{"compound": "tetragonal Y4Ir3Au intermetallic", "space_group": "P4/mmm", "system": "+1% uniaxial strain along [100]", "method": "GGA-PBEsol", "calculated band gap [eV]": 0.00}
{"compound": "NbRu2Al3", "space_group": "P4/mmm", "system": "+3.38% shear strain between [001] and [100]", "method": "HSE", "calculated band gap [eV]": 0.00}
{"compound": "Heusler FeCo2Ga", "system": "+1.6% biaxial strain in the (001) plane, other dimensions held", "method": "mBEEF", "calculated band gap [eV]": 0.00, "experiment": "unstrained FeCo2Ga (Fm-3m): band gap = 0 eV (metallic, no gap)"}
{"compound": "orthorhombic AgH2OCl", "space_group": "Pmma", "system": "-2% biaxial strain in the (001) plane", "method": "DD-r2SCANH", "calculated band gap [eV]": 4.31}
{"compound": "monoclinic molybdenum palladium sulfide MoPdS4", "space_group": "P2_1/c", "system": "on the lattice of MoPdSe4", "method": "optB88-vdW", "calculated band gap [eV]": 0.00}
{"compound": "trigonal SnPt2S3Se3", "space_group": "P3m1", "method": "r2SCAN+D3(BJ)", "calculated band gap [eV]": 0.75}
{"compound": "orthorhombic Fe3Co3Pt2 intermetallic", "space_group": "Fmmm", "method": "GGA-PBEsol", "calculated band gap [eV]": 0.00}
{"compound": "HfSi3C4", "space_group": "Amm2", "method": "sX-LDA", "calculated band gap [eV]": 1.54}
{"compound": "tetragonal Ga4NPAs2", "space_group": "P-4m2", "method": "BEEF-vdW", "calculated band gap [eV]": 0.00}
{"compound": "YGaSnSi", "space_group": "P4/mmm", "system": "+1% biaxial strain in the (110) plane", "method": "HSE", "calculated band gap [eV]": 0.00}
{"compound": "triclinic C14H14Cl2N2OZn", "space_group": "P-1", "method": "HSE06+D3", "calculated band gap [eV]": 2.83}
{"compound": "TaWCu2Rh2", "space_group": "Imm2", "method": "HSE", "calculated band gap [eV]": 0.00}
{"compound": "trigonal HfMo3S6Te2", "space_group": "P3m1", "method": "optB86b-vdW", "calculated band gap [eV]": 0.00}
{"compound": "trigonal titanium molybdenum sulfide TiMo2S8", "space_group": "P-3m1", "system": "at 3 GPa", "method": "HSE06+D3(BJ)", "remark": "doubtful: the cell's symmetry or starting geometry may have kept it from a lower structure", "calculated band gap [eV]": 0.00}
{"compound": "monoclinic copper sulfide CuS", "space_group": "C2/c", "method": "HSE", "calculated band gap [eV]": 0.00}
{"compound": "orthorhombic Al4NAs3", "space_group": "Amm2", "method": "GGA-PBEsol", "calculated band gap [eV]": 0.00}